First-principles data

When InAlSe3 (space group No. 160) is calculated with SevenNet-l3i5+D3(BJ) (machine-learned potential), the G_VRH is 14.73 GPa, the Young's modulus E in the Hill approximation is 38.67 GPa, the C11 is 81.27 GPa, the C12 is 33.99 GPa, the C13 is 18.03 GPa and the C33 is 37.38 GPa. When SnGeSi6 (space group I-4) (1 + 1 superlattice) is calculated with SCAN, the cell volume per atom is 22 Å³/atom. We ran HISS on hcp Al (space group P63/mmc) and found that its cell volume per atom is 16 Å³/atom. Experimentally, Al (Fm-3m) has a volume of 16.60 Å³/atom (diffraction). We ran vdW-DF-C09 on ZnCd5SeSTe4 (space group No. 156) (superlattice, 1/1 stacking) (remark: doubtful: the gap is so narrow that the bands may be inverted) and found that its effective mass of electrons is 0.06 mₑ. We ran MS0 on LiYbAg2Sb2 (space group No. 164) and found that its density of electronic states g(E) within roughly 0.4 eV on either side of the Fermi level is 0.137 states/eV per atom. We ran GGA-PBEsol on MnNi2Pd2Cu3 (space group P4mm) (1 + 1 superlattice) and found that its density of electronic states g(E) within roughly 0.4 eV on either side of the Fermi level is 0.967 states/eV per atom, its spin polarization P close to the Fermi level is 7.01 %, its maximum local spin moment is 3.313 Bohr magnetons, its magnetocrystalline anisotropy energy (positive for an easy axis) is 0.004 meV per atom, its magnetocrystalline anisotropy constant K (K > 0 for an easy axis) is 0.049 MJ/m³ and its orbital magnetic moment of the most magnetic element is 0.014 Bohr magnetons. We ran r²SCAN on ZrPdPtGe2 (space group No. 119) and found that its density of electronic states g(E) within roughly 0.4 eV on either side of the Fermi level is 0.535 states/eV per atom. We ran PET-OMAD-S (machine-learned potential) on Cu6InSn (space group No. 129) (superlattice, 2/2 stacking) and found that its enthalpy of formation is 0.0 eV atom⁻¹. When C11b Cr2Al (space group I4/mmm) is calculated with GGA-PBEsol (remark: doubtful: the cells may be in different spin or electronic states, so their differences needn't come from the stated change), the Young's modulus E in the Hill approximation is 264.4 GPa. We ran HSE06 on Ti2Cd (space group No. 139) and found that its density of electronic states g(E) within roughly 0.4 eV on either side of the Fermi level is 0.432 states/eV per atom. We ran GGA-PBEsol on CaMgGeSiN4 (space group No. 82) (superlattice, 1/1 stacking) and found that its effective mass of electrons is 0.30 mₑ. We ran r²SCAN on AuAl (space group No. 11) and found that its density of electronic states g(E) within roughly 0.4 eV on either side of the Fermi level is 0.216 states/eV per atom. We ran LDA on PdPtSe4 (space group P21/c) (1 + 1 superlattice) (remark: doubtful: it includes the strain energy of another functional's geometry) and found that its enthalpy of formation is -0.3 eV atom⁻¹. We ran r²SCAN on Hf6CN (space group P312) and found that its enthalpy of formation is -0.8 eV atom⁻¹. When FePd2Cu (space group No. 123) is calculated with PBEsol+DMFT, the largest lasting magnetic moment of any d shell in the paramagnetic regime is 2.821 Bohr magnetons and the largest instantaneous d-shell magnetic moment is 2.962 Bohr magnetons. We ran PBEsol+DMFT on LaZrCo2Si2 (space group P-3m1) and found that its calculated band gap Eg is 0.0 eV. We ran MS1 on Zr2FeZn (space group No. 123) and found that its cell volume per atom is 17 Å³/atom. We ran OFR2 on BaAu2Al2 (space group No. 129) and found that its density of electronic states g(E) within roughly 0.4 eV on either side of the Fermi level is 0.572 states/eV per atom. We ran OFR2 on MgTaPtAu (space group P4/mmm) (2 + 2 superlattice) and found that its density of electronic states g(E) within roughly 0.4 eV on either side of the Fermi level is 0.535 states/eV per atom. We ran r²SCAN on Mg2Cd2SSe3 (space group No. 8) and found that its enthalpy of formation is -1.1 eV atom⁻¹. We ran PET-OMat-S (machine-learned potential) on Sr2Ni2Cu2SiGe (space group No. 156) (superlattice, 1/1 stacking) and found that its cell volume per atom is 20 Å³/atom. When Ca3MgC (space group No. 221) is calculated with PET-MAD-S 1.6 (machine-learned potential), the bulk modulus B is 32 GPa. When NbSe2H (space group R3m) is calculated with SevenNet-0+D3(BJ) (machine-learned potential), the cell volume per atom is 18 Å³/atom. When NiSnBi2 (space group P3m1) is calculated with r²SCAN, the cell volume per atom is 31 Å³/atom.